DFT results

D024 TiPt3, under biaxial strain of +1% in the (0001) plane; r²SCAN; volume: 15 Å³ per atom [experiment: unstrained TiPt3 (P-3m1): volume = 14.61 Å³/atom (diffraction)]
La4N2O3 (space group C2/m), +2.4% biaxial strain in the (001) plane, other dimensions held; SevenNet-l3i5 (machine-learned potential); energy relative to the unstrained cell: 12.07 meV/atom; mean in-plane stress, positive in tension: 3.771 GPa
Ir2Ni12CuAg (space group Cmmm); BEEF-vdW (remark: doubtful: it includes the strain energy of another functional's geometry); formation energy: 0.1 eV per atom
AsSb (space group P63/mmc); LDA (VWN) (remark: doubtful: it includes the strain energy of another functional's geometry); energy relative to the C2/m structure: 100.7 meV/atom